Computed values

| Formula | Symmetry | System | Theory | E_form [eV per atom] | measured |
|---|---|---|---|---|---|
| CaTl3 | Pm-3m | - | r2SCAN meta-GGA | -0.29 | - |
| Lu2O3 | R-3c | - | r2SCAN meta-GGA | -3.82 | Lu2O3 (Ia-3): formation enthalpy = -1878 kJ/mol (powder, 298 K, combustion calorimetry) |
| F2O3ScTa | C2/c | - | r2SCAN meta-GGA | -3.54 | - |
| delafossite CuInO2 | R-3m | - | r2SCAN meta-GGA | -1.33 | - |
| IrLa2P2Pt | Imm2 | spin polarisation off | r2SCAN meta-GGA | -1.44 | - |
| AgCuI2 | I-42d | - | r²SCAN+D4 | -0.22 | - |
| Sr2Cu3O5 | Cmmm | - | rev-vdW-DF2 | -1.64 | - |
| RbAcS2 | R-3m | - | r²SCAN+rVV10 | -2.18 | - |
| CuNiSn2 | P6_3/mmc | - | r2SCAN meta-GGA | -0.10 | - |
| BaCsF2I | I4mm | - | r2SCAN meta-GGA | -3.13 | - |
| Ni6SnSe2 | I4mm | - | r2SCAN meta-GGA | -0.20 | - |
| AsHgO4Zn | P-1 | - | r²SCAN+rVV10 | -1.25 | - |
| Zr4TiTe4 | I4/m | - | DFT-LDA | -0.88 | - |
| Ba2CuInH4 | Amm2 | - | r2SCAN meta-GGA | -0.40 | - |
| FTl | P4/nmm | - | r²SCAN+rVV10 | -1.89 | FTl (Pbcm): formation enthalpy = -324.7 kJ/mol (298 K) |
| Cl3Mn | P3_1 | - | r²SCAN+rVV10 | -1.37 | - |
| CuF6GaRb2 | Fm-3m | - | HSE06 hybrid DFT | -2.56 | - |
| Fe2HgS2 | I4/mmm | - | GGA-PBEsol | -0.42 | - |
| CuN3Ti2 | R-3m | - | r2SCAN meta-GGA | -1.25 | - |
| Ba2F2S3Sn | Pnma | - | r2SCAN meta-GGA | -2.46 | - |
| BeCu | Cmcm | - | r2SCAN meta-GGA | -0.06 | - |
| nickeline (NiAs) | P63/mmc | - | r2SCAN meta-GGA | -0.29 | formation enthalpy = -73.291 kJ/mol (single crystal, 298.15 K) |
| IrRaSb | P2_13 | - | GGA-PBEsol | -0.53 | - |
| Ga2Na | P4/nmm | - | GGA-PBE | -0.11 | - |
| AcAgSb2 | I4/mmm | - | GGA-PBEsol | -0.73 | - |
| CdIn2S4 | Fd-3m | - | r2SCAN meta-GGA | -0.81 | - |
| Br6CuRb2Rh | I4/m | - | r²SCAN+rVV10 | -1.08 | - |
| Zn2PoO3Cl2 | P21/m | - | r²SCAN+rVV10 | -1.35 | - |
| Cs2Ge2O3 | I2_13 | - | r2SCAN meta-GGA | -1.56 | - |
| LiZr2Ni3Bi3 | Imm2 | - | r²SCAN+rVV10 | -0.50 | - |
| Cl2Te | P2_1/m | - | r²SCAN+D4 | -0.56 | - |
| cubic perovskite CaF3Rb | - | - | r²SCAN+rVV10 | -3.76 | - |